Computed values

According to Stillinger-Weber (force field), Hg3Zn5S5Se3 in #156 ((0001)-plane biaxial strain: -0.5%) has an average volume per atom of 22.6 Å³ per atom.
According to r²SCAN, molybdenum triselenide in #182 has an average volume per atom of 23.4 Å³ per atom.
According to PET-OMat-S (machine-learned potential), SrCuO6I in P-31c has an average volume per atom of 14.2 Å³ per atom.
At the EAM (force field) level, CoNi2 in #63 shows an average volume per atom of 11.0 Å³ per atom.
At the SG4 level, MoRu2RhAl2 in #99 shows an average volume per atom of 13.5 Å³ per atom.
At the SevenNet-0+D3(BJ) (machine-learned potential) level, In2GaBNP3 in #1 ((010)-plane biaxial strain: -2%) shows an average volume per atom of 17.2 Å³ per atom.
Experiment gives U3Si (Pm-3m) a volume of 20.52 Å³/atom (diffraction). At the PBEsol level, triuranium silicide in #139 (initial structure: Fmmm) shows an average volume per atom of 18.4 Å³ per atom.
At the PET-OMat-S (machine-learned potential) level, Ga6In2N in #225 shows an average volume per atom of 19.9 Å³ per atom.
Experimentally, C38H40Cl6N6O2S2 (P-1) has a volume of 11.05 Å³/atom (173 K, diffraction). At the PET-OMAD-S+D3(BJ) (machine-learned potential) level, C38H40Cl6N6O2S2 in P-1 shows an average volume per atom of 10.3 Å³ per atom.
According to SG4, Zn4Hg3Se3Te4 in #160 ((0001)-plane biaxial strain: -2%) has an average volume per atom of 27.5 Å³ per atom.
According to HSE06, NaCaAs in #216 has an average volume per atom of 27.8 Å³ per atom.
At the r²SCAN level, TiRh5Ni2 in #139 shows an average volume per atom of 13.1 Å³ per atom.